Computed values

We ran PBEsol on a (100)-oriented monoclinic ordered Ta₀.₅Nb₀.₅C surface [C2/m, monoclinic] (film thickness 6.3 Å) and found that its surface energy γ is 3.54 J/m2.
We ran r2SCAN on rhombohedral LiAsF₆ [R-3, rhombohedral] and found that its lattice parameter a is 4.883 Å and its length of lattice vector c is 13.04 Å. Measurements on it find a = 5.016, c = 13.028 Å (powder XRD).
When a neutral Te-on-Pb antisite in rock-salt PbTe [Fm-3m] (32-atom cell, Te-rich) is calculated with PBEsol (remark: doubtful), the energy of formation is 0.86 eV.
When orthorhombic ordered In₀.₈Ga₀.₂As [Imm2, orthorhombic] is calculated with PBE (remark: without LO-TO splitting), the ω_max(Γ) is 230 1/cm. Experimentally, In0.8Ga0.2As (alloy, F-43m) has a highest zone-centre phonon of 250 cm⁻¹ (far-infrared reflectivity).
When a (010)-oriented triclinic Fe₂SbAsS₂ surface [P-1, triclinic] (film thickness 10.8 Å) is calculated with MACE-MPA-0 (machine-learned potential), the surface energy γ is 0.91 J/m2.
When a two-dimensional structure of monoclinic Mo₃S₄Te₂ [Cm, monoclinic] (2-layer slab) is calculated with PBE, the computed energy band gap is 0.44 eV.
When the point defect P_S (next to 1 Zn) in cubic Y₄MgZnS₈ [F-43m, cubic] (dopant: P, 12.5%) is calculated with WC, the total spin moment per cell is 0.914 μB and the maximum site-projected spin moment is 0.226 μB.
We ran PBEsol on a (001)-oriented tetragonal PtPd₂ surface [I4/mmm, tetragonal] (film thickness 17.8 Å) and found that its E_vac − EF is 5.16 eV.
We ran PBE on a (010)-oriented monoclinic NbTe₂ surface [C2/m, monoclinic] (film thickness 3.6 Å) and found that its DOS within ~0.2 eV of EF is 0.961 states/eV per atom.
When a two-dimensional structure of trigonal TiSeTe [P3m1, trigonal] (3-layer slab) is calculated with LDA, the DOS within ~0.2 eV of EF is 0.434 states/eV per atom.
When the (100) surface of TeSe [C2] (11.0 Å film) is calculated with PBEsol, the ionization energy is 5.44 eV.
We ran r2SCAN on a (110) slab of orthorhombic tridymite (SiO₂) [C222₁, orthorhombic] (film thickness 13.2 Å) (remark: doubtful: it includes the strain energy of another functional's geometry) and found that its surface energy γ is 1.95 J/m2. When SiO2 (amorphous) is measured, the mean surface energy is 0.259 J/m² (296 K, surface enthalpy, dried precipitated silica gel, heat of solution calorimetry).
When a neutral Sr interstitial in BaSr4 [R-3m] (35-atom cell) is calculated with optB88-vdW, the DOS within ~0.4 eV of EF is 1.353 states/eV per atom.
We ran rSCAN on orthorhombic HfTiV₂O₈ [C222, orthorhombic] and found that its net magnetization is 0.17 μB per atom.
When a neutral N vacancy (site 6 of 6) in GaAl5N6 [Cm] (36-atom cell, from the pure elements) is calculated with LDA (remark: doubtful: it includes the strain energy of another functional's geometry), the energy of formation is 6.59 eV.
We ran HSE06@PBE on the (11-20) surface of K4PtPd [R-3m] (5.4 Å film) and found that its ionization energy is 2.94 eV.
We ran PBE on NaLiHfWO6 [R3] and found that its direction-averaged hole mass mh (harmonic mean) is 2.455 m0 and its mixing enthalpy with respect to R3 Li₂HfWO₆ and R3 Na₂HfWO₆ is 20.06 meV atom⁻¹.
When the (100) surface of BaLi2GeS4 [I-42m] (16.7 Å film) is calculated with PBE, the ionization energy is 6.12 eV.
When Al4Se3S [P3m1] is calculated with HSE06, the computed maximum bandgap in the neighbourhood of the Fermi energy is 1.844 eV and the computed HOMO-LUMO gap is 1.844 eV.
When rhombohedral Ti₄NbC₂N₃ [R3m, rhombohedral] is calculated with SevenNet-0 (machine-learned potential), the B0 is 290 GPa.
When a neutral Li-on-Na antisite in NaLiY2O4 [P21] (32-atom cell, from the pure elements) is calculated with PBE (remark: doubtful: it includes the strain energy of another functional's geometry), the energy of formation is -0.72 eV.
We ran PBE on beta-LiAsSe₂ and found that its volume is 22.6 A^3/atom. In experiments on LiAsSe2 (Cc), the volume is 21.74 Å³/atom (100 K, diffraction).
When the point defect N_O (site 1 of 5) in triclinic Mg₂B₂O₅ (dopant: N, 5%) is calculated with r2SCAN, the total spin moment per cell is 1 μB and the maximum site-projected spin moment is 0.588 μB.
We ran PW91 on a (11-20)-oriented WC-type MoN surface [P-6m2, hexagonal] (film thickness 4.3 Å) and found that its DOS within ~0.2 eV of EF is 0.744 states/eV per atom.